DFT results

OFR2 gives PtAuAgIn (P42/mmc) a formation energy from the elements of -0.22 eV/atom. PET-MAD-S 1.6 (machine-learned potential) predicts that YCu3Si2 (Cmmm) has a lowest q = 0 optical phonon frequency ν_opt (minus sign if imaginary) of 84.24 cm-1. r2SCAN gives ordered Mg0.75Zn0.25Se (Cm) a volume of 25.4 Å³ per atom. BEEF-vdW gives ordered SrSe0.8Te0.2 (I4/m) a direction-averaged hole mass mh (harmonic mean) of 0.454 m_0. r2SCAN+D3(BJ)+SOC predicts that rubidium cesium yttrium selenide (RbCsY2Se4) (P-6m2) has a formation energy from the elements of -2.06 eV/atom. WC gives Al4NP3 (Amm2) a formation energy from the elements of -0.61 eV/atom. rev-vdW-DF2 predicts that zirconium tin selenide (ZrSn2Se6) (P-3m1) (remark: without LO-TO splitting) has a highest-frequency Γ mode without LO–TO splitting of 244 cm-1. evGW@r2SCAN predicts that NaCaClBr2 (Cmcm) has a calculated energy band gap of 7.68 eV. MACE-MPA-0 (machine-learned potential) gives K2GeH6 (Fm-3m) (on the lattice of K2SiH6) a lowest q = 0 optical phonon frequency ν_opt (minus sign if imaginary) of 109.2 cm-1. r2SCANh gives Cd3ZnS2Te2 (P3m1) (under 4.5 GPa) a calculated energy band gap of 1.13 eV. PET-OMAD-S (machine-learned potential) gives lithium zirconium ruthenium phosphide (LiZrRuP) (F-43m) a formation energy from the elements of -0.62 eV/atom. r2SCAN gives PbO2 (Pnma) (remark: without LO-TO splitting) a highest-frequency Γ mode without LO–TO splitting of 557 cm-1. In experiments on PbO2 (P42/mnm), the highest zone-centre phonon is 653 cm⁻¹ (Raman).